Relaxed structures from a DFT study of Ir on W's site in WSe2 (P63/mmc)

They can include metastable forms and reference structures, such as a clean host or a free molecule. Learned potentials proposed many of the starting structures, and made any amorphous part.

A periodic cell (IrSe36W17, charge +3), relaxed in DD-RSH-CAM with forces of up to 0.12 eV/Å left:
54
Lattice="9.9001 0 0 4.95 8.5737 0 0 0 13.1509" pbc="T T T"
Se 4.948 0.953 1.625
Se 3.288 3.796 1.638
Se 6.62 3.799 1.632
Se 9.894 3.894 1.632
Se 4.95 6.621 1.616
Se 8.268 6.69 1.584
Se 11.537 6.689 1.606
Se 1.59 0.932 1.705
Se 8.32 0.95 1.706
W 3.302 1.887 3.289
W 6.588 1.895 3.289
Ir 9.907 2.073 3.291
W 4.951 4.736 3.289
W 8.242 4.828 3.289
W 11.541 4.803 3.29
W 6.609 7.504 3.288
W 13.197 7.529 3.287
W 9.892 7.629 3.289
Se 1.591 0.932 4.875
Se 8.318 0.95 4.872
Se 3.288 3.798 4.94
Se 6.618 3.8 4.946
Se 9.893 3.896 4.948
Se 4.949 0.954 4.953
Se 4.949 6.622 4.96
Se 8.267 6.693 4.993
Se 11.538 6.692 4.971
Se 3.297 1.901 8.216
Se 6.598 1.9 8.215
Se 9.899 1.901 8.218
Se 4.948 4.758 8.218
Se 8.248 4.761 8.218
Se 11.548 4.76 8.217
Se 6.597 7.618 8.217
Se 9.899 7.619 8.219
Se 13.199 7.618 8.217
W 1.655 0.954 9.864
W 4.954 0.956 9.863
W 8.256 0.956 9.864
W 3.305 3.812 9.863
W 6.606 3.809 9.863
W 9.904 3.812 9.862
W 4.954 6.67 9.863
W 8.254 6.673 9.864
W 11.557 6.67 9.863
Se 3.298 1.9 11.51
Se 6.599 1.899 11.511
Se 9.899 1.901 11.509
Se 4.949 4.756 11.508
Se 8.248 4.759 11.508
Se 11.549 4.758 11.509
Se 6.598 7.617 11.51
Se 9.9 7.617 11.508
Se 13.199 7.617 11.509

A periodic cell (IrSe36W17, charge -1, net moment 2 μB), relaxed in DD-RSH-CAM:
54
Lattice="9.9001 0 0 4.95 8.5737 0 0 0 13.1509" pbc="T T T"
Se 1.828 0.854 1.515
Se 8.085 0.895 1.52
Se 4.953 0.897 1.597
Se 8.305 6.588 1.631
Se 11.51 6.594 1.633
Se 4.956 6.655 1.628
Se 3.257 3.824 1.682
Se 6.62 3.841 1.673
Se 9.884 3.607 1.922
Ir 9.912 1.308 3.025
W 6.685 7.603 3.244
W 13.132 7.619 3.245
W 3.363 1.883 3.269
W 6.511 1.911 3.267
W 4.939 4.766 3.301
W 9.906 7.585 3.308
W 8.223 4.809 3.402
W 11.537 4.81 3.4
Se 1.656 0.987 4.839
Se 8.261 1.032 4.818
Se 4.954 6.718 4.898
Se 4.953 0.919 4.965
Se 3.306 3.792 4.962
Se 6.569 3.802 4.973
Se 8.242 6.726 5.001
Se 11.579 6.73 4.993
Se 9.887 4.011 5.151
Se 3.296 1.901 8.205
Se 6.599 1.901 8.206
Se 9.898 1.899 8.204
Se 4.947 4.763 8.203
Se 8.245 4.758 8.201
Se 11.548 4.759 8.199
Se 6.595 7.619 8.206
Se 9.899 7.616 8.205
Se 13.199 7.62 8.205
W 1.652 0.954 9.863
W 4.953 0.953 9.859
W 8.254 0.954 9.864
W 3.302 3.814 9.859
W 6.601 3.813 9.861
W 9.903 3.812 9.855
W 4.952 6.669 9.861
W 8.252 6.665 9.858
W 11.554 6.665 9.859
Se 3.301 1.904 11.513
Se 6.596 1.903 11.514
Se 9.899 1.904 11.52
Se 4.946 4.759 11.517
Se 8.251 4.755 11.516
Se 11.544 4.756 11.516
Se 6.6 7.612 11.515
Se 9.898 7.612 11.512
Se 13.196 7.614 11.516

A periodic cell (IrSe36W17, charge +1, net moment 2 μB), relaxed in DD-RSH-CAM:
54
Lattice="9.9001 0 0 4.95 8.5737 0 0 0 13.1509" pbc="T T T"
Se 4.963 0.946 1.606
Se 3.273 3.798 1.636
Se 6.582 3.822 1.622
Se 4.949 6.648 1.62
Se 8.273 6.685 1.588
Se 11.545 6.686 1.603
Se 1.661 0.91 1.655
Se 8.335 1.001 1.725
Se 9.868 3.85 1.651
W 3.318 1.871 3.284
W 6.546 1.932 3.285
Ir 10.044 1.995 3.284
W 4.93 4.751 3.284
W 8.189 4.829 3.284
W 11.527 4.8 3.284
W 6.624 7.535 3.284
W 9.907 7.626 3.284
W 13.194 7.555 3.283
Se 8.336 1 4.843
Se 1.661 0.91 4.913
Se 3.273 3.798 4.933
Se 6.582 3.822 4.947
Se 9.868 3.85 4.916
Se 4.949 6.647 4.948
Se 4.963 0.945 4.963
Se 8.273 6.684 4.98
Se 11.547 6.686 4.965
Se 3.296 1.902 8.206
Se 6.597 1.902 8.205
Se 9.897 1.903 8.206
Se 4.945 4.76 8.207
Se 8.246 4.76 8.207
Se 11.546 4.761 8.205
Se 6.596 7.619 8.207
Se 9.897 7.62 8.208
Se 13.197 7.62 8.205
W 1.651 0.956 9.86
W 4.953 0.957 9.86
W 8.253 0.956 9.86
W 3.3 3.812 9.86
W 6.601 3.812 9.86
W 9.902 3.812 9.859
W 4.951 6.671 9.86
W 8.252 6.671 9.86
W 11.553 6.671 9.86
Se 3.296 1.902 11.515
Se 6.598 1.902 11.515
Se 9.897 1.903 11.514
Se 4.945 4.76 11.513
Se 8.246 4.76 11.513
Se 11.546 4.761 11.514
Se 6.596 7.619 11.513
Se 9.898 7.619 11.512
Se 13.197 7.62 11.514

A periodic cell (IrSe36W17, charge +1), relaxed in DD-RSH-CAM:
54
Lattice="9.9001 0 0 4.95 8.5737 0 0 0 13.1509" pbc="T T T"
Se 8.288 6.695 1.536
Se 4.952 0.94 1.603
Se 3.277 3.8 1.645
Se 6.59 3.813 1.62
Se 4.946 6.652 1.614
Se 11.535 6.683 1.6
Se 1.669 0.885 1.678
Se 9.853 3.88 1.665
Se 8.341 1.002 1.755
W 3.33 1.87 3.285
W 6.528 1.931 3.285
Ir 10.053 2.015 3.284
W 4.95 4.762 3.284
W 11.532 4.812 3.283
W 8.152 4.9 3.284
W 6.659 7.458 3.284
W 13.19 7.532 3.283
W 9.889 7.619 3.284
Se 8.341 1 4.814
Se 1.668 0.884 4.892
Se 3.277 3.8 4.924
Se 6.591 3.813 4.949
Se 9.853 3.881 4.902
Se 4.952 0.939 4.966
Se 4.945 6.651 4.953
Se 8.288 6.695 5.032
Se 11.536 6.682 4.968
Se 3.295 1.902 8.206
Se 6.598 1.902 8.206
Se 9.897 1.903 8.206
Se 4.944 4.758 8.207
Se 8.245 4.759 8.208
Se 11.546 4.76 8.206
Se 6.595 7.618 8.209
Se 9.898 7.621 8.211
Se 13.196 7.62 8.206
W 1.651 0.956 9.86
W 4.952 0.958 9.86
W 8.254 0.956 9.86
W 3.3 3.811 9.86
W 6.6 3.812 9.86
W 9.902 3.812 9.859
W 4.95 6.67 9.859
W 8.251 6.671 9.86
W 11.554 6.67 9.86
Se 3.296 1.902 11.514
Se 6.598 1.902 11.514
Se 9.897 1.903 11.514
Se 4.944 4.759 11.512
Se 8.246 4.759 11.511
Se 11.546 4.759 11.513
Se 6.595 7.618 11.511
Se 9.899 7.619 11.509
Se 13.197 7.619 11.513

A periodic cell (IrSe36W17, net moment 3 μB), relaxed in DD-RSH-CAM:
54
Lattice="9.9001 0 0 4.95 8.5737 0 0 0 13.1509" pbc="T T T"
Se 4.951 0.935 1.601
Se 3.297 3.811 1.637
Se 6.6 3.817 1.634
Se 4.954 6.664 1.634
Se 8.274 6.682 1.591
Se 11.533 6.679 1.598
Se 1.651 0.938 1.68
Se 8.26 0.957 1.698
Se 9.89 3.823 1.677
W 3.353 1.898 3.288
W 6.528 1.911 3.288
Ir 9.924 1.923 3.29
W 4.947 4.76 3.288
W 8.215 4.836 3.288
W 11.569 4.816 3.288
W 6.644 7.55 3.287
W 9.895 7.615 3.288
W 13.167 7.551 3.287
Se 1.651 0.938 4.895
Se 8.261 0.957 4.877
Se 3.297 3.81 4.939
Se 6.601 3.817 4.942
Se 9.889 3.823 4.898
Se 4.954 6.663 4.941
Se 4.95 0.934 4.975
Se 8.274 6.683 4.985
Se 11.535 6.679 4.977
Se 3.298 1.904 8.209
Se 6.599 1.904 8.209
Se 9.898 1.904 8.209
Se 4.948 4.762 8.21
Se 8.249 4.761 8.21
Se 11.548 4.761 8.209
Se 6.598 7.62 8.21
Se 9.899 7.621 8.212
Se 13.199 7.621 8.209
W 1.653 0.957 9.864
W 4.954 0.958 9.864
W 8.255 0.957 9.864
W 3.303 3.814 9.864
W 6.604 3.814 9.864
W 9.904 3.813 9.864
W 4.954 6.673 9.864
W 8.253 6.672 9.864
W 11.555 6.672 9.864
Se 3.298 1.904 11.52
Se 6.6 1.904 11.52
Se 9.899 1.904 11.52
Se 4.948 4.762 11.519
Se 8.249 4.761 11.519
Se 11.548 4.761 11.519
Se 6.598 7.621 11.519
Se 9.9 7.62 11.517
Se 13.199 7.621 11.519

A periodic cell (IrSe36W17, net moment 1 μB), relaxed in DD-RSH-CAM with forces of up to 0.24 eV/Å left:
54
Lattice="9.9001 0 0 4.95 8.5737 0 0 0 13.1509" pbc="T T T"
Se 4.968 0.94 1.602
Se 6.563 3.825 1.625
Se 4.947 6.627 1.621
Se 8.282 6.687 1.56
Se 11.541 6.694 1.595
Se 1.676 0.859 1.659
Se 3.245 3.783 1.655
Se 9.835 3.879 1.661
Se 8.398 1.035 1.798
W 3.319 1.833 3.289
W 6.516 1.941 3.29
Ir 10.161 2.053 3.288
W 4.92 4.747 3.289
W 11.495 4.825 3.288
W 8.132 4.874 3.288
W 6.635 7.46 3.289
W 13.189 7.52 3.287
W 9.905 7.624 3.288
Se 8.399 1.032 4.78
Se 1.677 0.859 4.919
Se 3.245 3.784 4.922
Se 9.836 3.881 4.917
Se 4.967 0.938 4.976
Se 6.564 3.826 4.953
Se 4.946 6.627 4.955
Se 8.282 6.687 5.017
Se 11.543 6.694 4.98
Se 3.293 1.901 8.209
Se 6.597 1.902 8.209
Se 9.895 1.903 8.207
Se 4.941 4.756 8.209
Se 8.242 4.758 8.211
Se 11.543 4.759 8.208
Se 6.593 7.617 8.211
Se 9.896 7.621 8.214
Se 13.196 7.621 8.208
W 1.648 0.955 9.864
W 4.951 0.957 9.864
W 8.253 0.956 9.864
W 3.297 3.811 9.864
W 6.597 3.811 9.864
W 9.899 3.81 9.863
W 4.948 6.667 9.863
W 8.249 6.669 9.864
W 11.553 6.67 9.863
Se 3.293 1.901 11.519
Se 6.598 1.902 11.519
Se 9.895 1.902 11.52
Se 4.94 4.758 11.518
Se 8.243 4.758 11.516
Se 11.543 4.759 11.518
Se 6.592 7.617 11.516
Se 9.897 7.618 11.513
Se 13.196 7.619 11.518
